Simulation summary

TiCaO3 (space group R-3c, rhombohedral); B3LYP, of the electrons alone, at long wavelengths; n_max − n_min: 0.017; RI: 2.272; vs observed: TiCaO3 (perovskite, Pnma): refractive index = 2.34 (natural mineral); TiCaO3 (perovskite, orthorhombic, Pnma): size of the birefringence = 0.002 (single crystal, at 589 nm)
cubic AlLaO3; r²SCANh, of the electrons alone, at long wavelengths; n_max − n_min: 0.000; RI: 2.061; vs observed: AlLaO3 (R-3c): refractive index = 2 (at 1240 nm, spectroscopic ellipsometry)
zircon-type LuPO4; r²SCAN, of the electrons alone, at long wavelengths; n_max − n_min: 0.095; RI: 1.779; vs observed: refractive index = 1.855 (at 589 nm, along c)
In5La3O12 (space group Pm, monoclinic); r²SCANh, of the electrons alone, at long wavelengths; n_max − n_min: 0.024; RI: 2.077
CuRbO2 (space group Cmcm, orthorhombic); r²SCAN, of the electrons alone, at long wavelengths; n_max − n_min: 0.863; RI: 1.896
W2NdKO8 (space group C2/m, monoclinic); HSE06, of the electrons alone, at long wavelengths; n_max − n_min: 0.056; RI: 1.907; vs observed: W2NdKO8 (C2/c): refractive index = 1.857 (at 589 nm)
Ca4MnSe5 (space group I-4); HSE06, on the structure from r²SCAN+rVV10, of the electrons alone, at long wavelengths; n_max − n_min: 0.001; RI: 1.964
TiLi11As5 (space group Cm, monoclinic); r²SCAN, of the electrons alone, at long wavelengths; n_max − n_min: 0.215; RI: 2.871
TiNaF4 (space group Pbcn, orthorhombic); HSE06, on the structure from r²SCAN+U, of the electrons alone, at long wavelengths; n_max − n_min: 0.011; RI: 1.443
BeCu2GeS4 (space group I-4, tetragonal); HSE06, of the electrons alone, at long wavelengths; n_max − n_min: 0.013; RI: 2.547
Al2Sr3O6 (space group I4/mmm, tetragonal); PBE0, of the electrons alone, at long wavelengths; n_max − n_min: 0.009; RI: 1.810; vs observed: Al2Sr3O6 (Pa-3): refractive index = 1.728 (powder, at 589 nm, grain immersion)
Ta2CdBa3O9 (space group P-3m1, trigonal); r²SCAN, of the electrons alone, at long wavelengths; n_max − n_min: 0.022; RI: 2.092
BaSCNCl (space group P21/m, monoclinic); r²SCANh, of the electrons alone, at long wavelengths; n_max − n_min: 0.290; RI: 1.776